| crystal | space group | case | theory | remark | result | observed |
|---|---|---|---|---|---|---|
| ZrSSe | - | 2D form, strained -1.5% along both in-plane axes | optB88-vdW | doubtful | IP 5.97 eV | - |
| monoclinic SnGeF8 | C2/m, No. 12 | - | PET-MAD-S 1.6+D3(BJ) (machine-learned potential) | without LO-TO splitting | highest phonon wavenumber at q = 0 (without LO–TO splitting) 802 cm^-1 | - |
| trigonal Zn2Cd2S3Se | P3m1, No. 156 | biaxially strained by -1.5% in the (0001) plane | PET-OMAD-S (machine-learned potential) | without LO-TO splitting | highest phonon wavenumber at q = 0 (without LO–TO splitting) 336 cm^-1 | - |
| monoclinic MoWS2Se2 | Cm, No. 8 | uniaxial [010] strain of -0.8% | HSE06@PBE | - | calculated Eg (direct) 1.792 eV | MoWS2Se2 (alloy, P63/mmc): optical gap = 1.74 eV (nanostructure, UV-Vis absorbance) |
| rhombohedral Sr3Ba3Cs2 | R3m, No. 160 | - | AM05 | - | E_f 0.12 eV/atom | - |
| Al2TaNbO8 | Pnc2 | - | r2SCAN | - | lattice parameter along the a axis 4.760 Å; b 4.477 Å; cell length c 11.29 Å; volumetric mass density 6.290 g/cm^3; avg. NN distance rNN 1.885 Å; minimum first-shell distance around Al 1.874 Å | - |
| MgCa2TeO6 | Fm-3m | - | SevenNet-l3i5 (machine-learned potential) | without LO-TO splitting | highest phonon wavenumber at q = 0 (without LO–TO splitting) 822 cm^-1 | - |
| rhombohedral MoSiC2 | R3m, No. 160 | - | PBEsol | - | wavenumber of the lowest-lying optical phonon at the Brillouin zone centre (negative if imaginary) 135.2 cm^-1 | - |
| Mn2AsPS6 | - | sheet, +1.5% biaxial strain in its plane | HSE06 | doubtful | work function Φ 6.05 eV | - |
| tetragonal WMoB2 | I41md, No. 109 | - | PBE | - | E_f -0.45 eV/atom | - |
| cubic antiperovskite Ba3NAs | - | uniaxial [111] strain of +0.5% | r2SCAN | doubtful: two programs disagree under PBEsol | atomic volume 31.8 Å3/atom | - |
| cubic GeS | Fm-3m, No. 225 | at the lattice parameters of GeSe | PBEsol | - | avg. NN distance rNN 2.777 Å; mean distance between the sulfur site and the 6 closest atoms 2.777 Å | - |